First-principles data

- Si(CN2)2 in Pn-3m: hybrid DFT (HSE06) theoretical Eg 5.57 eV
- SrS in Pm-3m: PBE0 theoretical Eg 3.41 eV [experiment: SrS (Fm-3m): band gap 4.32 eV (an indirect gap, at an unstated temperature)]
- MgBe₃Te₄ in No. 215: DFT (r2SCAN) theoretical Eg 2.52 eV
- SrZn₂O₃ in No. 71: r²SCAN0 theoretical Eg 4.15 eV